First-principles data

InO(OH) (indium oxyhydroxide) [Pmn2_1]; HSE06; calculated band gap: 3.55 eV [experiment: optical gap 3.7 eV (at an unstated temperature, by diffuse reflectance, on a powder)]
RbS [P6_3/mmc]; r²SCAN+rVV10; density: 3.00 g/cm³; energy above competing phases: 8 meV/atom; cohesive energy: 3.05 eV/atom [experiment: RbS (phase not stated): density 2.79 g/cm³]
Ti7W [Im-3m]; r²SCAN; density: 6.31 g/cm³; energy above competing phases: 103 meV/atom; cohesive energy: 5.01 eV/atom; states at Fermi level: 1.44 per eV per atom
CsO6Pb2Sc [C2/m]; r²SCAN+rVV10; volume: 20.1 Å³ per atom
AlHMnNi6 [P4mm]; r²SCAN; volume: 10.1 Å³ per atom
HBO2 (metaboric acid) [Cmc2_1]; HSE06; calculated band gap: 9.67 eV
CsLiPt [P4/nmm]; PBE; energy of formation: -0.18 eV per atom
Li3Mg2N3Zn [Imm2]; r²SCAN; net moment: 0.00 μB per atom
CoFeN [P4mm]; r²SCAN; density: 7.24 g/cm³; energy above competing phases: 200 meV/atom; cohesive energy: 4.68 eV/atom; states at Fermi level: 0.52 per eV per atom
S4SiZn2 [I-4]; r²SCAN+rVV10; net moment: 0.00 μB per atom
CdRbSb [P4/nmm]; r²SCAN+rVV10; volume: 33.5 Å³ per atom
AlFeO8P2 [C2]; r²SCAN; volume: 15.1 Å³ per atom
Mg2SiO4 [Fddd]; r²SCAN+U; density: 3.21 g/cm³ [experiment: Mg2SiO4 (orthorhombic, Pnma): density 3.21 g/cm³ (298 K)]
MnS2 (manganese disulfide) [P-3m1], transition: Curie; r²SCAN+rVV10 fit to orders; Curie-Weiss temperature by the fit to orders: 155 K [experiment: MnS2 (pyrite, C2, Pa-3): Curie-Weiss temperature -598 K]
Na2O6RuTa [P2_1/c]; r²SCAN; largest atomic moment: 1.35 μB; lead of parallel spins over the best other order: -174 meV per magnetic atom
N4OSi4 [Pmm2]; r²SCAN; net moment: 0.00 μB per atom
VW9 [I4/mmm]; r²SCAN; volume: 15.6 Å³ per atom
BeH5K3 [Pnma]; r²SCAN+rVV10; density: 1.49 g/cm³; energy above competing phases: 11 meV/atom; cohesive energy: 2.40 eV/atom
InO2Y [P6_3/mmc]; PBE; volume: 16.9 Å³ per atom
CsFeS2 [I-4m2]; PBE; volume: 25.8 Å³ per atom [experiment: CsFeS2 (Immm): volume 28.79 Å³/atom (diffraction)]
pharmacolite (CaHAsO4·2H2O); r²SCAN+rVV10; volume: 9.7 Å³ per atom [experiment: volume 10.11 Å³/atom (diffraction)]
Au2CaKSb2 [P-3m1]; r²SCAN+rVV10; density: 6.99 g/cm³; energy above competing phases: -12 meV/atom; cohesive energy: 3.42 eV/atom; states at Fermi level: 0.23 per eV per atom
Cu2O2Pb [C2/c]; r²SCAN; density: 8.09 g/cm³; energy above competing phases: 11 meV/atom; cohesive energy: 4.05 eV/atom
K2FeAu(CN)4 [P2/m]; r²SCAN; volume: 19.9 Å³ per atom
Na2S2O7 [P1]; HSE06; net moment: 0.00 μB per atom
BiCs2In [P4_1]; r²SCAN; calculated least direct gap: 0.31 eV
AuKTe2 [C2/m]; HSEsol; volume: 36.5 Å³ per atom
CoF6Mg2 [P4_2/mnm], double counting: following, kelvin: 600; PBEsol+DMFT at 600 K; magnetic ions' share of the states at the poorer edge of the gap by DMFT, taken as 0 if there is no gap or a wide band sets it: 93 %; mean lasting moment of the Co atoms by DMFT: 2.9 μB
PtV2 [P-62m]; PBE; volume: 14.4 Å³ per atom
HgTa2O4F3 [I4/mmm]; the learned potential PET-MAD, at its own relaxed structure and not DFT's; volume in a learned potential, at its own relaxed structure: 13.19 Å³ per atom; formation energy in a learned potential, at its own relaxed structures: -2.711 eV per atom; energy above rivals in a learned potential, at its own relaxed structures: 170 meV per atom
SrB4O7 (strontium tetraborate) [Pmn2_1]; r²SCAN; electronic permittivity by r2SCAN: 3.03
Eu3Mg [Immm]; the Hubbard-I limit (on PBEsol, with multiplets scaled to measurement); f ion's valence in the Hubbard-I limit: 2